Simulation summary

Crystal, Space group, Case, Functional, Remark, Result, expt.
LaZnSbO, P4/nmm, "(100) surface, 4.2 Å film", HSEsol, -, CBM depth below vacuum 2.71 eV, -
monoclinic Li2H4O2BrCl, #11, -, PBEsol, -, heat of formation -1.40 eV per atom, -
SnGe5C6, Cm, -, PET-OMAD-S (machine-learned potential), -, mean atomic volume 12.5 Å³/atom, -
MgZnO2, C2/m, "(010) surface, 7.6 Å film", PBE, -, CBM depth below vacuum 4.02 eV, -
GaAs, -, -, PBE, -, mean atomic volume 24.0 Å³/atom, volume = 22.59 Å³/atom (diffraction)
1T-PtSSe, -, "sheet, N = 2 layers", PBE+D3(BJ), doubtful, valence band maximum below the vacuum level 5.67 eV, -
hexagonal SrCuP, #194, "neutral missing Cu atom (v_{Cu}), vs. pure elements, 24 atoms/cell", PBE+D3, doubtful: it includes the strain energy of another functional's geometry, ΔE_f 0.65 eV, -
monoclinic ordered W0.75Mo0.25STe, #6, "neutral H at an interstitial site (H_{i}), 24 atoms/cell", r2SCAN, -, density of states within about 0.4 eV of the Fermi energy 0.258 states/eV per atom, -
SnSiO4, Cmmm, "(010) surface, 9.8 Å film", LDA, -, valence band maximum below the vacuum level 7.49 eV, -
monoclinic HfPtSe2Te2, #6, "sheet, N = 2 layers", r2SCAN, doubtful, electron work function 4.40 eV, -
MnNiGe, P63/mmc, under -2% of biaxial strain in the (0001) plane (on the ordered crystal's own axes), SCAN, -, density of states within about 0.4 eV of the Fermi energy 0.544 states/eV per atom; spin polarization near E_F -38.03 %; maximum local spin moment 3.504 Bohr magnetons, -
rhombohedral ordered Cd0.5Zn0.5O, #160, "Mg substitutional on Zn (Mg_{Zn}), 14.3% Mg doping", PBE, -, unit cell dimension a 3.425 angstrom; unit cell dimension c 17.23 angstrom; average distance from the impurity site to the 4 nearest atoms 2.029 angstrom; relative variation of the volume per atom -0.135 %, -
rhombohedral CoCuSi4, #166, "Pd substitutional on Cu (Pd_{Cu}), on 1 of 4 sublattice sites", vdW-DF-C09, doubtful: it includes the strain energy of another functional's geometry, ΔE_sub -1.03 eV, -
Sr, Fm-3m, -, r2SCAN+D3(BJ), "doubtful: differences from other cells or methods may come from unequal k-meshes, smearings or other settings", K_0 13 GPa, bulk modulus = 11.6 GPa (fcc)
zinc-blende AlP, F-43m, "(110) surface, 3.9 Å film", PBE, -, CBM depth below vacuum 3.75 eV, -
Al4GeO8, C2/m, -, LAK, -, CBM effective mass 0.43 mₑ, -
InScGa2O6, R3, "Al substituting for Sc, 1 in 4", r2SCAN, -, unit cell dimension a 5.157 angstrom; unit cell dimension c 13.91 angstrom; average distance from the impurity site to the 6 nearest atoms 1.976 angstrom; relative variation of the volume per atom -1.854 %, -
Cd3ZnO4, C2/m, "(010) surface, 4.9 Å film", PBE0, -, valence band maximum below the vacuum level 5.83 eV, -
tetragonal LiBi, #123, "(110) surface, 14.2 Å thick layer", r2SCAN+D3(BJ), -, electron work function 3.81 eV, -
rhombohedral RbLaS2, #166, "neutral missing Rb atom (v_{Rb}), vs. pure elements, 28 atoms/cell", SevenNet-0 (machine-learned potential), -, ΔE_f 2.22 eV, -
tetragonal TiAgAl2, #123, -, WC, -, density of states within about 0.2 eV of the Fermi energy 0.551 states/eV per atom; mean magnitude of the group velocity on the Fermi surface 4.012 10⁵ m/s, -
B2 BeCo, -, -, rev-vdW-DF2, -, density of states within about 0.4 eV of the Fermi energy 0.908 states/eV per atom; spin polarization near E_F -35.92 %; maximum local spin moment 0.355 Bohr magnetons, -
WMoSe4, Pmmn, "sheet, 2 layers", PBE+D3(BJ), -, valence band maximum below the vacuum level 4.99 eV, -
VCrBr6, -, sheet, PBEsol, -, magnetic moment per atom 0.62 μ_B/atom, -
Pb3STe2, P-3m1, "(10-10) surface, 7.8 Å film", PBE, -, average nearest-neighbor distance 2.949 angstrom; film thickness t from the outermost nuclear positions 7.058 angstrom; shortest interatomic distance d_min 2.756 angstrom, -
orthorhombic RuGeS, #31, -, MS2, -, computed largest eigenvalue gap in the neighborhood of the Fermi level 0.812 eV; computed electronic gap between occupied and empty levels 0.812 eV, -
monoclinic ScGa2Al3N6, #12, "(010) surface, 8.9 Å thick layer", PBE, -, valence band maximum below the vacuum level 4.93 eV, -
tetragonal WO3, #129, "neutral H at an interstitial site (H_{i}), 32 atoms/cell", SCAN, -, total magnetic moment per cell 1 Bohr magnetons; maximum local spin moment 0.380 Bohr magnetons, -
cubic ZrN, -, -, LDA, -, density of states within about 0.4 eV of the Fermi energy 0.314 states/eV per atom, -
naquite (FeSi), -, "(001) surface, 11.1 Å thick layer", r2SCAN, doubtful, electron work function 4.59 eV, -
trigonal InGaAlP3, #156, "neutral missing P atom (v_{P}) (next to 1 Al and 3 Ga), 24 atoms/cell", HSEsol, doubtful, total magnetic moment per cell 0.500 Bohr magnetons; maximum local spin moment 0.054 Bohr magnetons, -
Hf2Ti3CN4, R3m, "neutral N interstitial, 40-atom cell", PBEsol, -, density of states within about 0.4 eV of the Fermi energy 0.334 states/eV per atom, -